When the (100) surface of Ge6Si (C2/m) (16.3 Å film, hydrogen-capped) is calculated with PBE0@PBE, the E_vac − E_CBM is 3.23 eV.

When ordered W0.5Mo0.5N (P3m1) is calculated with DFT-PBEsol, the DOS near EF (about ±0.2 eV) is 0.644 states/eV per atom, the Voigt–Reuss–Hill shear modulus is 77.48 GPa, the E_Hill is 214.1 GPa, the stiffness matrix element C11 is 374.4 GPa, the stiffness matrix element C12 is 208.3 GPa and the stiffness matrix element C13 is 250.8 GPa.

Experiment gives the (110) surface of GaAs (F-43m) an ionisation energy of 5.49 eV ((110) face, photothreshold). We ran PBEsol+D3 on a (110)-oriented zinc-blende gallium monoarsenide surface (10.0 Å film) and found that its IP is 4.75 eV.

We ran DFT-PBEsol on a (100)-oriented TlSe-type thallium indium sulfide surface (15.5 Å film) and found that its E_vac − E_CBM is 4.82 eV.

Measurements on Cu (Fm-3m) find a mean surface energy of 1.725 J/m² (crystal-vapour). When a (110)-oriented fcc copper surface (3.8 Å film) is calculated with DFT-PBEsol, the γ_surf is 1.88 J/m^2.

We ran DFT-PBEsol on the (010) surface of Pt2Mo-type VNi2 (Immm) (3.5 Å film) and found that its DOS near EF (about ±0.2 eV) is 2.194 states/eV per atom.

When CSi11 (C2) is calculated with DFT (LDA) (remark: doubtful: it relaxed to a cell whose proportions differ from the given one's by over 8%), the CBM effective mass is 0.34 mₑ.

When neutral antisite gallium on the silver sublattice (Ga_Ag) (site 2 of 2) in GaInAg2O4 (P2/m) (32-atom cell) is calculated with MS2 (remark: doubtful), the calculated max. energy gap near EF is 0.910 eV and the calculated HOMO-LUMO energy gap ΔEHL is 0.910 eV.

When ThGeTe (I4/mmm) is calculated with SevenNet-l3i5 (machine-learned potential), the Voigt–Reuss–Hill shear modulus is 28.32 GPa, the E_Hill is 74.03 GPa, the stiffness matrix element C11 is 101.0 GPa, the stiffness matrix element C12 is 47.83 GPa, the stiffness matrix element C13 is 49.58 GPa and the stiffness matrix element C33 is 82.38 GPa.

We ran DFT-PBE on a (100)-oriented CsO3Cl surface (Pmn21) (13.1 Å film) and found that its average nearest-neighbor distance ⟨dNN⟩ is 1.845 Å, its height difference between the highest and lowest nuclei in the film is 11.90 Å and its shortest interatomic distance is 1.506 Å.

When a (100)-oriented Cr2Ti3N5 surface (C2/m) (8.5 Å film) is calculated with DFT-PBEsol, the γ_surf is 2.69 J/m^2.

We ran DFT-PBE on ZrHfSrBaO6 (I-4) (remark: doubtful: the cell and its end members may not have kept one structure) and found that its energy relative to the composition-weighted average of BaSrHf2O6 and BaSrZr2O6 in their I-42m forms is 0.092 meV atom⁻¹.

In experiments on Pt2Mo (Immm), a = 2.765, b = 3.938, c = 8.296 Å (diffraction, on the paper's own axes). When Pt2Mo (Immm) is calculated with DFT-PBEsol, the lattice parameter a is 2.743 Å, the cell length b is 3.935 Å, the c is 8.261 Å, the crystallographic density Dx is 18.11 g/cm^3, the average nearest-neighbor distance ⟨dNN⟩ is 2.714 Å and the shortest interatomic distance is 2.700 Å.

When CuTe (orthorhombic, Pmmn) is measured, the density is 7.09 g/cm³ (298 K). When cupric telluride (CuTe) (Fm-3m) is calculated with DFT-PBEsol, the lattice parameter a is 5.392 Å, the crystallographic density Dx is 8.100 g/cm^3, the average nearest-neighbor distance ⟨dNN⟩ is 2.696 Å and the shortest interatomic distance is 2.696 Å.

We ran PBE+D3(BJ) on an atomically thin sheet of SnZrS4 (P2/m) (2 layers) and found that its E_vac − E_CBM is 6.33 eV.

When an atomically thin sheet of ordered WSe1.75S0.25 (R3m) (2 layers) is calculated with DFT (LDA), the CBM effective mass is 0.44 mₑ.

When a neutral Ga-on-In antisite in Cu2InGaS4 (I-4) (32-atom cell, from the pure elements) is calculated with PET-OMAD-S+D3(BJ) (machine-learned potential), the energy of formation is -0.40 eV.

When Pt6GeGaSi (P-6) is calculated with DFT (LDA), the DOS near EF (about ±0.4 eV) is 0.371 states/eV per atom.

In the lab, bulk Ta2O5 (Amm2) shows a band gap of 4.0 eV (powder, diffuse reflectance). We ran HSE06@PBE on the (001) surface of Ta2O5 (C2/m) (10.3 Å film) and found that its calculated minimum vertical band gap is 4.121 eV.

When an atomically thin sheet of tin(II) oxide (SnO) (Pmn21) (4 layers) is calculated with PBE+D3(BJ), the average nearest-neighbor distance ⟨dNN⟩ is 2.153 Å, the separation of the outermost nuclei along the surface normal is 19.96 Å and the mean interlayer d-spacing is 5.758 Å.

We ran MACE-MPA-0 (machine-learned potential) on neutral interstitial aluminum (Al_i) in ordered AlP0.25As0.75 (Amm2) (64-atom cell, from the pure elements) and found that its energy of formation is 1.64 eV.

We ran MACE-MPA-0 (machine-learned potential) on NiTiGeSi (Pmn21) and found that its Voigt–Reuss–Hill shear modulus is 42.75 GPa and its E_Hill is 116.4 GPa.

When Nb2AsP (Imm2) is calculated with revPBE (remark: doubtful), the DOS near EF (about ±0.2 eV) is 0.174 states/eV per atom and the average vF is 3.149 10⁵ m/s.

When a (110)-oriented ZrTiCN surface (P4/mmm) (4.5 Å film) is calculated with r2SCAN+rVV10 (remark: doubtful: it includes the strain energy of another functional's geometry), the γ_surf is 1.73 J/m^2.